Np (P4/nmm), +2.4% biaxial strain in the (001) plane
functional: r2SCAN+SOC
calculated band gap: 0.00 eV
experimental value: unstrained Np (β, P4/nmm): band gap 0 eV (metallic, no gap)

AsFePd (P4/nmm, No. 129), at the lattice parameters of FePdP
functional: r2SCAN-L
R at 589 nm: 48.58 %
index of refraction at 589 nm: 3.172
extinction coefficient k at 589 nm: 2.696
index of refraction at 193 nm: 1.944
extinction coefficient k at 193 nm: 1.787

MgO12V5 (C2, No. 5)
functional: SOGGA
net spin moment: 0.17 μ_B/atom

Bi2Cu2In3 (C2/m, No. 12)
functional: PET-MAD-S 1.6 (machine-learned potential)
remark: without LO-TO splitting
highest-frequency Γ mode without LO–TO splitting: 159 cm⁻¹

Al8As4GaInP6 (Pm, No. 6)
functional: DFT-HSE06
minimum first-shell distance around Al: 2.352 Å
longest Al–neighbour distance in the first coordination sphere: 2.466 Å

B2Ga5N8Sc (P3m1, No. 156)
functional: PET-OMat-S (machine-learned potential)
volume: 10.7 Å^3/atom

Br3ClFeNa (P1, No. 1)
functional: N12
remark: doubtful: it includes the strain energy of another functional's geometry
E_f: -0.80 eV/atom

Ni3S (C2/m, No. 12), under +5.4% shear between [010] and [100]
functional: DFT-r2SCAN
DOS near E_F (about ±0.2 eV): 0.920 states/eV per atom
E_strain: 5.871 meV atom⁻¹
shear stress component: 2.973 GPa

In3SSe2 (P3m1, No. 156)
functional: HSE06+D3
volume: 29.0 Å^3/atom

Hf5Si3 (P63/mcm, No. 193)
functional: PET-MAD-S 1.6 (machine-learned potential)
volume: 18.3 Å^3/atom

C6Cl2N2S4 (P21/c, No. 14), P = 4 GPa
functional: r2SCAN+D3(BJ)-ATM
volume: 14.2 Å^3/atom
experimental value: C6Cl2N2S4 (P21/c) at ambient pressure: volume 16.90 Å³/atom (293 K, diffraction)

δ-tungsten mononitride
functional: DFT (LDA)
DOS near E_F (about ±0.2 eV): 0.484 states/eV per atom
avg. Fermi velocity v_F: 7.383 10⁵ m/s

MnPtRhTa (I-4m2, No. 119)
functional: DFT-HSE06
net spin moment: 0.00 μ_B/atom

Fe3MnSi4 (R3, No. 146), +1.6% isotropic strain within the (0001) plane
functional: v2-sregTM
net spin moment: 0.12 μ_B/atom

HfNi4S4 (I-42m, No. 121)
functional: SevenNet-l3i5 (machine-learned potential)
lowest zone-centre optic mode frequency (negative when imaginary): 36.49 cm⁻¹

In12C2P3N (P1)
functional: DFT-r2SCAN
longest N–neighbour distance in the first coordination sphere: 2.527 Å